InBP₂ [R-3m] by r²SCAN → lowest zone-center optical phonon frequency (negative if imaginary) -45.99 cm^-1
TiRuCN [P4/mmm] by GGA-PBEsol → electronic DOS in a window of about ±0.2 eV centered on the Fermi energy 0.850 states/eV per atom, average v_F 3.372 10⁵ m/s, spin polarisation of the electronic states near the Fermi level -5.62 %, polycrystalline shear modulus in the Voigt-Reuss-Hill approximation 112.3 GPa, E_Hill 299.9 GPa, c11 359.1 GPa
cubic TaC, at 8 GPa by GGA-PBEsol (remark: without LO-TO splitting) → highest-frequency Γ mode without LO–TO splitting 587 cm^-1
beta-cristobalite SiO₂ [I-42d] by rigid-ion Morse (force field) (remark: doubtful) → V/N 17.0 A^3/atom; vs expt.: SiO2 (P3121): volume = 12.56 Å³/atom (diffraction)